Calculated properties

compound; symmetry; functional; remark; B0 [GPa]; lab value
GeSi₅Sn₂; Pm, No. 6; PBE; -; 67; -
GaInSeTe; P3m1, No. 156; PET-MAD-S 1.6+D3(BJ) (machine-learned potential); -; 27; -
trigonal Te; -; PBE+D3(BJ); -; 35; bulk modulus = 23 GPa (measurement temperature between 1 and 300 K)
Al₃As₂P; Cmc2₁, No. 36; revPBE; -; 69; -
AsGa₃PSb; P3m1, No. 156; MACE-MPA-0 (machine-learned potential); -; 59; -
MgCd3O4; Pm-3m; PBEsol; -; 148; -
BaF₈Sr₃; C2/m, No. 12; PBEsol; -; 70; -
O₃Pd₄Se; I-42m, No. 121; MACE-MPA-0 (machine-learned potential); -; 115; -
GeSiTi₂; P-6m2, No. 187; PET-OMat-S (machine-learned potential); -; 99; -
FeMnPdPt₅; Amm2, No. 38; MACE-MPA-0 (machine-learned potential); -; 225; -
AlInN₂; P-4m2, No. 115; PBEsol+D3; -; 161; -
MgO₃Os; R-3c, No. 167; PBE; -; 200; -
Mg2BeCd2Te5; R3m; PBE; -; 37; -
GaInSb₂; P3m1, No. 156; PET-MAD-S 1.6+D3(BJ) (machine-learned potential); -; 46; -
O₄SiSn; Pmmm, No. 47; SevenNet-0 (machine-learned potential); -; 219; -
FeNi₃PtY; P-6m2, No. 187; SevenNet-0 (machine-learned potential); -; 152; -
Ge₂HfNbO₈; P422, No. 89; MACE-MPA-0 (machine-learned potential); -; 219; -
Ta3WMo2; Amm2; PBEsol; -; 248; -
LuO₃Y; P2/m, No. 10; SevenNet-l3i5 (machine-learned potential); -; 145; -
AlAs₃GaIn; Imm2, No. 44; PBEsol; -; 65; -
cubic BAs; F-43m; r2SCAN; -; 142; bulk modulus = 148 GPa (zinc blende)
Hg₄S₃Se; Pmm2, No. 25; PET-OMat-S (machine-learned potential); -; 47; -
Sn4GeCSi10; Pm; PET-OMAD-S (machine-learned potential); -; 75; -
Pb₅S₄Se; C2/m, No. 12; PET-MAD-S 1.6 (machine-learned potential); -; 54; -
CrFe₄S₈Ti₃; P-3m1, No. 164; SevenNet-l3i5 (machine-learned potential); doubtful: it relaxed to a cell whose proportions differ from the given one's by over 8%; 135; -
GaIn₃N₆Sc₂; Cm, No. 8; MACE-MPA-0 (machine-learned potential); -; 119; -
Al2In2P2AsSb; Pmm2; PET-OMat-S (machine-learned potential); -; 58; -
AsO₈PY₂; I-4m2, No. 119; SevenNet-l3i5 (machine-learned potential); -; 128; -
GePd₂Si; Pmn2₁, No. 31; PET-OMat-S (machine-learned potential); -; 134; -
AlGaInN₆Sc₃; Cm, No. 8; PBEsol; -; 211; -
YSc2F9; P-3m1; PBE; -; 83; -
CK₂Sn₂Te; P3m1, No. 156; PET-OMat-S (machine-learned potential); -; 22; -